Simulation summary

SevenNet-0 (machine-learned potential) gives Zn17La2 (R-3m) an E_f of -0.27 eV/atom. When Zn17La2 (R-3m) is measured, the formation enthalpy is -473 kJ/mol (give or take 0.036, at 298 K, by solution calorimetry in tin).
PET-OMat-S (machine-learned potential) predicts that Pb2SnPr2 (P4/mbm) has a single-crystal elastic constant C11 of 55.98 GPa, a single-crystal elastic constant C12 of 76.46 GPa, a single-crystal elastic constant C13 of 40.07 GPa, a single-crystal elastic constant C33 of 89.74 GPa and a single-crystal elastic constant C44 of 26.98 GPa.
PBE predicts that hexagonal LiO (P63/mmc) (-0.5% uniaxial strain along [11-20]) (remark: doubtful) has a directionally averaged hole effective mass (harmonic mean) of 2.680 mₑ.
SevenNet-0 (machine-learned potential) gives Mn4ScEuP4 (P2/m) (+1.6% uniaxial strain along [010]) a ΔE vs. the undeformed cell of 1.344 meV/atom and a stress along the uniaxial loading direction (positive for tension) of 1.691 GPa.
PBE predicts that InSc2N3 (Immm) (-3% uniaxial strain along [010], other dimensions held) has a calculated band gap of 1.08 eV.
PBEsol gives MgZn4O5 (R3m) a calculated smallest direct gap of 0.889 eV. When Zn0.8Mg0.2O (alloy, Fm-3m) is measured, the smallest direct gap is 4.73 eV (film, abstract says band gap).
SevenNet-l3i5 (machine-learned potential) predicts that H2ZrMoO6 (R-3) has a softest optical mode frequency at q = 0 (negative if unstable) of -1532 cm⁻¹.
PBE+D3(BJ) predicts that PtTiS2Se2 (P2/m) has a softest optical mode frequency at q = 0 (negative if unstable) of -200.3 cm⁻¹.